Simulation summary

r2SCANh predicts that inverse spinel Zn₂SnO₄ in Imma has a volume of 11 Å³/atom.
r²SCAN predicts that stillwellite-type SrBPO₅ has a volume of 12 Å³/atom. In experiments on it, the volume is 11.54 Å³/atom (diffraction).
r2SCAN+rVV10 gives orthorhombic Pb(HCO₂)₂ in P2₁2₁2₁ a volume of 11 Å³/atom. Experiment gives Pb(HCO2)2 (P212121) a volume of 11.78 Å³/atom (297 K, diffraction).
r2SCAN+rVV10 predicts that rhombohedral Mn1 S8 Zr3 in R-3m has a volume of 22 Å³/atom.
r2SCAN+rVV10 gives tetragonal Cd1 K1 Sb1 in P4/nmm a volume of 31 Å³/atom.
r²SCAN predicts that Sc2AlB2 in Cmmm has a volume of 13 Å³/atom.
r²SCAN predicts that monoclinic Al2 Ga2 O8 Ti1 in C2/m has a volume of 11 Å³/atom.
r2SCAN+rVV10 predicts that tetragonal Ge2 In1 Sb1 in I-42d has a volume of 29 Å³/atom.
r²SCAN gives orthorhombic Ag7 Cr8 Fe1 S32 Zr8 in Fmm2 a volume of 20 Å³/atom.
r²SCAN predicts that orthorhombic Ga15 Ir24 La8 Mn1 in Cmm2 has a volume of 18 Å³/atom.
r²SCAN predicts that SrPd3O4 in Pm-3n has a volume of 12 Å³/atom. In the lab, it shows a volume of 12.36 Å³/atom (diffraction).
r²SCAN gives orthorhombic Cd1 N1 Sc2 in Cmcm a volume of 17 Å³/atom.
r²SCAN gives Pd3Sn2 in Ibam a volume of 19 Å³/atom.
HSE gives orthorhombic C2 Li2 in Immm a volume of 12 Å³/atom. Measurements on C2 Li2 (Immm) find a volume of 11.99 Å³/atom (diffraction).
r2SCAN+U gives monoclinic Na2 Ni3 O5 in C2/m a volume of 10 Å³/atom.
r²SCAN gives hexagonal Ge1 Mn1 Zr1 in P-62m a volume of 17 Å³/atom.
r2SCAN+rVV10 gives hexagonal Be2 Th1 in P6/mmm a volume of 18 Å³/atom.
r2SCAN+rVV10 gives cubic Fe6 In1 N2 Zn1 in Fm-3m a volume of 11 Å³/atom.
r²SCAN predicts that Chevrel-phase BiMo₆Se₈ has a volume of 21 Å³/atom.
r²SCAN predicts that triclinic O24 Ti15 V1 in P1 has a volume of 10 Å³/atom.
r2SCAN+rVV10 predicts that rhombohedral Bi1 Sm1 Te3 in R3m has a volume of 35 Å³/atom.
B3LYP predicts that cubic Al26 Ga1 P27 in F-43m has a volume of 21 Å³/atom.
r²SCAN gives Rb2Ca6Si4O15 in P2/c a volume of 13 Å³/atom.
r²SCAN gives tetragonal As8 Co8 Pr3 Sc1 in P4/mmm a volume of 16 Å³/atom.